Computed values

## VNbCo6 [P-6m2, hexagonal], in the unit cell of VCrCo6
WC results
density of states within about 0.2 eV of the Fermi level: 0.804 states/eV per atom

## Mg2HfPb [P4/mmm, tetragonal], shear strain of +4.5% between the [100] and [001] directions
WC results
density of states within about 0.2 eV of the Fermi level: 0.471 states/eV per atom
mean Fermi velocity: 5.822 10⁵ m/s

## Ti3MoC4 [R-3m, rhombohedral]
BEEF-vdW results
density of states within about 0.2 eV of the Fermi level: 0.300 states/eV per atom

## Au2NiSn [P4/nmm, tetragonal]
HSE12 results
remark: doubtful: it relaxed to a cell whose proportions differ from the given one's by over 8%
density of states within about 0.2 eV of the Fermi level: 0.273 states/eV per atom

## Al4GaN4As [I-4m2, tetragonal], +3% uniaxial strain parallel to [001]
PBEsol results
density of states within about 0.2 eV of the Fermi level: 0.143 states/eV per atom
energy relative to the unstrained cell: 3.681 meV/atom
uniaxial stress, positive in tension: 3.237 GPa

## ScTiRu [P-62m, hexagonal]
r²SCAN+rVV10 results
density of states within about 0.2 eV of the Fermi level: 1.109 states/eV per atom

## inverse Heusler Fe2CoSi, +1% (001) biaxial strain
LDA results
density of states within about 0.2 eV of the Fermi level: 0.522 states/eV per atom
mean Fermi velocity: 3.405 10⁵ m/s
spin polarisation near the Fermi level: 11.30 %
largest spin moment on one atom: 2.487 μB
magnetocrystalline anisotropy (positive for an easy axis): -0.006 meV/atom
magnetocrystalline anisotropy per volume (positive for an easy axis): -0.100 MJ/m³

## NbSe [P63/mmc]
r²SCAN+rVV10 results
density of states within about 0.2 eV of the Fermi level: 0.739 states/eV per atom
mean Fermi velocity: 4.940 10⁵ m/s

## LiPt4Ni2Pd2 [Imm2, orthorhombic]
HSE06 results
density of states within about 0.2 eV of the Fermi level: 0.363 states/eV per atom
spin polarisation near the Fermi level: -7.36 %
largest spin moment on one atom: 1.461 μB

## BaHg2P2 [P-3m1, trigonal]
PBEsol results
density of states within about 0.2 eV of the Fermi level: 0.068 states/eV per atom
shear modulus (Hill average): 22.60 GPa
Young's modulus (Hill average): 60.07 GPa
elastic constant C11: 117.1 GPa
elastic constant C12: 36.67 GPa
elastic constant C13: 33.49 GPa

## Fe6BSi2 [P-62m, hexagonal]
AM05 results
density of states within about 0.2 eV of the Fermi level: 0.593 states/eV per atom
spin polarisation near the Fermi level: -39.59 %
largest spin moment on one atom: 2.198 μB

## L12 Ni3Fe [Pm-3m], +4.5% biaxial strain in the (111) plane, other dimensions held
PBEsol results
density of states within about 0.2 eV of the Fermi level: 0.767 states/eV per atom
spin polarisation near the Fermi level: -59.79 %
largest spin moment on one atom: 2.944 μB
energy relative to the unstrained cell: 63.30 meV/atom
mean in-plane stress, positive in tension: 18.70 GPa
experimental value: unstrained Ni3Fe (Pm-3m): ordered moment = 2.75 μB (for Fe, neutron diffraction)